According to MN12-SX, CdZn₃Te₄ (P1, No. 1) has a calculated widest gap near the Fermi level of 1.884 eV and a calculated gap between filled and empty levels of 1.884 eV. At the HISS level, the (110) surface of FeCoPt4Ni4 (P4mm) (7.5 Å film) (remark: doubtful: the cells may be in different spin or electronic states, so their differences needn't come from the stated change) shows a net moment of 1.1 μB/atom. According to hybrid DFT (HSE06), CsRbAgAuSSe (P1, No. 1) (remark: doubtful: the cells may differ in a second way, such as a distortion that only some of them made, so their differences needn't come from the stated change) has a mean electron mass of 0.54 m_e. At the HISS level, a neutral vanadium monovacancy (next to 8 Ru and 6 V) in V₅Ru₆Si (Cmmm, No. 65) (36-atom cell) shows a density of states within about 0.4 eV of the Fermi level of 0.501 states/eV per atom. According to r2SCAN+D3(BJ), manganese on the antimony site in tetradymite-type Sb₂SeTe₂ (1 in 14) has a net spin moment of the cell of 4.074 μB and a largest spin moment on one atom of 4.352 μB. At the vdW-DF2 level, a thin film exposing the (101) face of Ti₃Ir₂Pt (about 11 Å thick ({301} on the underlying tetragonal axes)) shows a density of states within about 0.2 eV of the Fermi level of 0.953 states/eV per atom. As measured, PbTiO3 (P4mm) has a = 3.902, c = 4.143 Å (tetragonal perovskite). At the hybrid DFT (HSE06) level, tetragonal PbTiO3 (P4mm) shows a lattice constant a of 3.808 Å and a lattice constant c of 4.680 Å. Measurements on WP2 (Cmc21) find a = 3.168, b = 11.165, c = 4.975 Å (295 K, X-ray diffraction, on the paper's own axes). According to DFT (r2SCAN), WP₂ (Cmc2₁, No. 36) has a lattice constant a of 3.184 Å, a lattice constant b of 11.17 Å and a lattice constant c of 4.990 Å. According to TASK, a neutral selenium monovacancy in Rb₅RhSeO₂ (P4/mmm, No. 123) (36-atom cell) has a net spin moment of the cell of 8.004 μB and a largest spin moment on one atom of 1.411 μB. According to AM05, Sc₃Rh₄Zn (R3̄m, No. 166) has a calculated band gap of 0.0 eV. At the M06-SX level, Cs₄RhO₄ (C2/m, No. 12) shows a largest spin moment on one atom of 1.774 μB and a median energy of the optical transitions of 8.764 eV. At the hybrid DFT (HSE06) level, a CsTlCu₂Cl₄(010) slab (I222, No. 23) (7.9 Å film) shows a surface energy of 0.1 J/m2. At the vdW-DF-C09 level, a Mg₄Au₃In(101̄0) slab (R3̄m, No. 166) (6.8 Å film) (remark: doubtful: it includes the strain energy of another functional's geometry) shows a surface energy of 1.3 J/m2. According to DFT-PBEsol, chromium on the silicon site in high-pressure clinoenstatite (MgSiO₃) (1 in 8) has a calculated gap between filled and empty levels of 1.109 eV. According to Stillinger-Weber (force field), Cd3HgS2SeTe (Amm2) has a volume of 28 Å³/atom. According to HSE06+BSE, CaMgTe₂O₈ (P3̄m1, No. 164) has a binding energy of the lowest direct exciton of 1.487 eV and an energy of the lowest bright exciton of 3.178 eV.